| Formula | Space group | Case | measured | Functional | Remark | Result |
|---|---|---|---|---|---|---|
| copper cobalt sulfide (CuCo2S4) | I4_1/amd | Ag(Cu), 1 in 4 | - | PBEsol | - | energy of substitution 0.80 eV |
| Pb6S5Se(10-10) slab | P-3m1 | 3.7 Å film | - | LAK | doubtful: it includes the strain energy of another functional's geometry | surface energy 0.44 J/m² |
| YAl4N5 | C2/m | (100) surface, 13.0 Å film | - | PBEsol | - | ionization energy 5.27 eV |
| ZnCdSSe | Pm | - | - | r2SCAN | doubtful: it includes the strain energy of another functional's geometry | ΔH_mix relative to Zn2SSe (R3m) and Cd2SSe (R3m) 16.84 meV atom⁻¹ |
| RhCo | Pmmn | (100) surface, 6.5 Å film | - | r2SCAN | doubtful: it includes the strain energy of another functional's geometry | surface energy 2.31 J/m² |
| CsRbSb2O6 | Fm-3m | - | - | PBEsol | - | length of lattice vector a 8.177 Å |
| Pb2CdS2Se | P3m1 | neutral S(Se), 24-atom cell | - | PBEsol | - | average nearest-neighbor outward relaxation at the defect site -0.053 Å; maximum host-atom displacement 0.077 Å |
| SrMg2Bi2 | P-3m1 | neutral Mg(i), 30-atom cell | - | r2SCAN | - | highest spin magnetic moment among all atomic sites 0.000 Bohr magnetons |
| ordered W0.5Mo0.5Si2 | Cmmm | - | - | PBEsol | - | electronic DOS in a window of about ±0.2 eV centered on the Fermi energy 0.084 states/eV per atom |
| potassium molybdate (K2MoO4) | Fd-3m | vanadium dopant on a molybdenum site, 25% V | - | PW91 | - | net μ_spin per cell 1 Bohr magnetons; highest spin magnetic moment among all atomic sites 0.159 Bohr magnetons |
| rhombohedral antimony selenide | - | neutral V(Se) (6-fold site), 35-atom cell, Se-rich | - | SevenNet-l3i5 (machine-learned potential) | doubtful: it includes the strain energy of another functional's geometry | E_f 1.09 eV |
| MgCdZn4O6 | Cm | neutral Cd(Zn) (site 2 of 4), 36-atom cell, from the pure elements | - | MACE-MPA-0 (machine-learned potential) | - | E_f 0.95 eV |
| Ag5HgSbO6 | P-31c | neutral Sb(Ag) (3-fold site), 26-atom cell | - | r2SCAN | - | average nearest-neighbor outward relaxation at the defect site -0.011 Å; maximum host-atom displacement 0.599 Å |
| rock-salt magnesium oxide(110) slab | - | 10.5 Å film | MgO (Fm-3m): mean surface energy 1 J/m² (298 K) | PBE+D3(BJ) | doubtful: it includes the strain energy of another functional's geometry | surface energy 2.65 J/m² |
| ordered SnS1.5Se0.5 | P2_1/m | - | - | rev-vdW-DF2 | - | ΔHf -0.46 eV per atom |
| cubic magnesium silicide | - | - | volume 21.22 Å³/atom (diffraction) | PET-OMAD-S (machine-learned potential) | - | atomic volume 21.1 Å³ per atom |
| TaIrO4 | Pmn2_1 | - | - | r2SCAN | - | electronic DOS in a window of about ±0.4 eV centered on the Fermi energy 0.300 states/eV per atom |
| Hg3Al2S6 | R3 | Mg(Al) (site 1 of 2), 1 in 6 | - | PET-OMat-S (machine-learned potential) | - | energy of substitution 0.32 eV |
| NaAgSc2Te4 | P4/mmm | Br(Te) (next to 2 Ag and 4 Sc), 1 in 16 | - | PBE | - | energy of substitution -0.22 eV |
| orthorhombic germanium selenide | - | sheet, 4 layers | GeSe (Pnma): electron affinity 4.27 eV (ionisation energy less the band gap) | r2SCAN | - | electron affinity 3.67 eV |
| Ga2SeS | - | sheet | - | PBE | - | electron affinity 4.00 eV |
| MgCuSn | F-43m | Cd(Mg), 1 in 8 | - | LAK | - | electronic DOS in a window of about ±0.4 eV centered on the Fermi energy 0.308 states/eV per atom |
| HfNi2Sb | P63/mmc | (10-10) surface, 11.0 Å film | - | PBE | - | mean NN distance 2.511 Å; slab thickness between the outermost nuclei 9.392 Å; shortest nearest-neighbor distance 2.364 Å |
| Pt2Li3AgH4 | C2 | - | - | PET-OMat-S (machine-learned potential) | doubtful | Debye temperature from elastic constants 239.8 K |